When cubic TiBi (space group P213) is calculated with HSE12, the volume is 21.0 Å³ per atom.
When Se (space group C2/m) is calculated with r2SCAN+rVV10, the volume is 27.3 Å³ per atom. Measurements on Se (P21/c) find a volume of 29.25 Å³/atom (150 K, diffraction).